{"compound": "ordered Sr0.5Ca0.5HfO3", "space_group": "I-42m, tetragonal", "system": "in the unit cell of SrCaTi2O6", "method": "DFT-PBE", "mean nearest-neighbour distance [Å]": 2.076, "⟨d⟩ from the Hf site to its 6 NNs [Å]": 2.006}
{"compound": "ordered Ga0.5Al0.5BN2", "space_group": "Amm2, orthorhombic", "system": "+2% [100] uniaxial strain", "method": "DFT (r2SCAN)", "volume [Å³ per atom]": 8.4}
{"compound": "Mo4S7Se", "space_group": "P3m1", "system": "at 2 GPa", "method": "PBE+D3(BJ)", "lattice parameter along the a axis [Å]": 3.145, "c-axis length [Å]": 23.77, "volumetric mass density [g/cm³]": 5.604, "mean nearest-neighbour distance [Å]": 2.403, "min. Mo–1NN distance [Å]": 2.386, "longest center-to-vertex distance in the Mo coordination polyhedron [Å]": 2.509}
{"compound": "H2NiO2", "space_group": "P3m1, trigonal", "method": "hybrid DFT (HSE06)", "remark": "not the ground state; doubtful: it includes the strain energy of another functional's geometry", "energy per atom referenced to the P-3m1 structure [meV/atom]": 255.7}
{"compound": "WNbS4", "space_group": "P-6m2, hexagonal", "method": "SevenNet-l3i5 (machine-learned potential)", "remark": "doubtful: it includes the strain energy of another functional's geometry", "formation energy [eV per atom]": -0.90}
{"compound": "NiFe", "space_group": "C2/m, monoclinic", "system": "+3% axial strain along [010] at fixed cross-section", "method": "DFT-PBE", "magnetic moment per atom [μB per atom]": 1.65, "experiment": "unstrained Fe0.5Ni0.5 (alloy, Fm-3m): saturation moment per atom = 1.69 μB (experimental value quoted from Swartzendruber et al.)"}
{"compound": "Ge2N2O", "space_group": "Cmc21", "system": "-1% biaxial strain in the (010) plane", "method": "DFT-PBE", "m_e* [m_0]": 0.32}
{"compound": "ordered GaSe0.25S0.75", "space_group": "P3m1, trigonal", "system": "under biaxial strain of -0.8% in the (0001) plane", "method": "PBE+D3(BJ)", "remark": "doubtful", "m_e* [m_0]": 0.56}
{"compound": "ScLaTiAlO6", "space_group": "R3, rhombohedral", "method": "DFT (r2SCAN)", "average DOS within approximately ±0.2 eV of the Fermi level [states/eV per atom]": 0.519, "spin polarisation of the electronic states near the Fermi level [%]": 100, "highest spin magnetic moment among all atomic sites [Bohr magnetons]": 0.814}
{"compound": "ordered Hf0.75Ti0.25O2", "space_group": "P4/mmm, tetragonal", "method": "PBEsol0", "calculated min. direct gap [eV]": 3.641}
{"compound": "Na3OCl", "space_group": "Pm-3m, cubic", "method": "TASK", "reciprocal of the direction-averaged inverse hole effective mass [m_0]": 3.208}
{"compound": "β-NiAl", "system": "pressurized to 8 GPa", "method": "PET-OMat-S (machine-learned potential)", "volume [Å³ per atom]": 11.5, "experiment": "NiAl (Pm-3m) at ambient pressure: volume = 11.96 Å³/atom (diffraction)"}
{"compound": "Nb2CN", "space_group": "Pmmn", "system": "-2% uniaxial strain along [001]", "method": "DFT-PBEsol", "volume [Å³ per atom]": 10.7}
{"compound": "ordered Ga0.5Al0.5N", "space_group": "P3m1, trigonal", "system": "(0001) in-plane biaxial strain of +2%, no out-of-plane cell relaxation", "method": "DFT-PBE", "calculated min. direct gap [eV]": 2.378}
{"compound": "TiO2", "space_group": "P42/mnm, tetragonal", "system": "in the unit cell of SnO2", "method": "rigid-ion Morse (force field)", "arithmetic mean of the Voigt and Reuss shear moduli [GPa]": 66.32, "Young's modulus (Voigt–Reuss–Hill average) [GPa]": 165.2, "second-order elastic constant C11 [GPa]": 185.1, "second-order elastic constant C12 [GPa]": 24.34, "second-order elastic constant C13 [GPa]": 89.02, "second-order elastic constant C33 [GPa]": 244.7, "experiment": "unstrained TiO2 (rutile, P42/mnm): shear modulus = 110 GPa (298 K), Young's modulus = 283 GPa (ceramic), C11 = 266 GPa (single crystal), C12 = 176 GPa (single crystal, 293 K), C13 = 149 GPa (single crystal, 293 K), C33 = 469.9 GPa (single crystal)"}
{"compound": "B2 RuAl", "space_group": "Pm-3m, cubic", "method": "r²SCAN+rVV10", "volume [Å³ per atom]": 13.2, "experiment": "volume = 13.39 Å³/atom (diffraction)"}
{"compound": "AlH3", "space_group": "R-3c, rhombohedral", "system": "-1% [0001] uniaxial strain", "method": "HSE06@PBE", "calculated min. direct gap [eV]": 3.471, "experiment": "unstrained AlH3 (R-3c): optical gap = 3.72 eV (powder, UV-vis diffuse reflectance absorption edge)"}
{"compound": "Sr2TiMnO6", "space_group": "P4/mmm, tetragonal", "system": "+1% [100] uniaxial strain", "method": "DFT (LDA)", "remark": "not the ground state; doubtful", "average DOS within approximately ±0.2 eV of the Fermi level [states/eV per atom]": 0.119, "spin polarisation of the electronic states near the Fermi level [%]": 89.23}
{"compound": "ordered In0.5Ga0.25Sc0.25N", "space_group": "Cm, monoclinic", "method": "PET-OMat-S (machine-learned potential)", "formation energy [eV per atom]": -0.49}
{"compound": "ordered ScGa0.5Al0.5O3", "space_group": "R3, rhombohedral", "method": "DFT-PBE", "m_e* [m_0]": 2.30}
{"compound": "Fe3Co2Ni", "space_group": "P4/mmm, tetragonal", "method": "MEAM (force field)", "remark": "without LO-TO splitting", "highest-frequency Γ mode without LO–TO splitting [cm⁻¹]": 283}
{"compound": "CdI2-type HfS2", "system": "+1% [11-20] uniaxial strain", "method": "PET-OMat-S+D3(BJ) (machine-learned potential)", "remark": "without LO-TO splitting", "highest-frequency Γ mode without LO–TO splitting [cm⁻¹]": 333, "experiment": "unstrained HfS2 (P-3m1): highest zone-centre phonon = 338 cm⁻¹ (Raman at room temperature)"}
{"compound": "YSc2In3N6", "space_group": "Cm, monoclinic", "method": "DFT-PBEsol", "reciprocal of the direction-averaged inverse hole effective mass [m_0]": 0.562}
{"compound": "w-BN", "space_group": "P63mc, hexagonal", "system": "+2% axial strain along [1-100] at fixed cross-section", "method": "HSE06@PBE", "calculated E_g [eV]": 6.56, "experiment": "unstrained BN (phase not stated): band gap = 6.4 eV (300 K, indirect)"}
{"compound": "W2MoSi6", "space_group": "C222, orthorhombic", "system": "-1.5% [100] uniaxial strain", "method": "PET-OMAD-S (machine-learned potential)", "E(ε) − E(0) [meV/atom]": 3.404, "uniaxial stress σ (positive in tension) [GPa]": -5.552}
{"compound": "ordered Hf0.25Ti0.75O2", "space_group": "Fmm2, orthorhombic", "system": "pressurized to 3 GPa", "method": "DFT-PBE", "calculated min. direct gap [eV]": 3.719}
{"compound": "MgMo4Al", "space_group": "C2/m, monoclinic", "method": "PBE+SOC", "average DOS within approximately ±0.2 eV of the Fermi level [states/eV per atom]": 0.784}
{"compound": "Ti4TaC5", "space_group": "I4/mmm, tetragonal", "method": "DFT (LDA)", "average DOS within approximately ±0.2 eV of the Fermi level [states/eV per atom]": 0.222}
{"compound": "SnGeO4", "space_group": "Pmn21", "method": "DFT-PBE", "m_e* [m_0]": 0.17}
{"compound": "α-Ga2O3", "space_group": "R-3c", "method": "HSE06@PBE", "calculated min. direct gap [eV]": 4.149, "experiment": "smallest direct gap = 5.3 eV (α (corundum))"}
{"compound": "NiCu2", "space_group": "I4/mmm, tetragonal", "method": "DFT (LDA)", "formation energy [eV per atom]": 0.02}
{"compound": "LiAgB2C2", "space_group": "Imm2, orthorhombic", "method": "PET-OMAD-S (machine-learned potential)", "formation energy [eV per atom]": 0.04}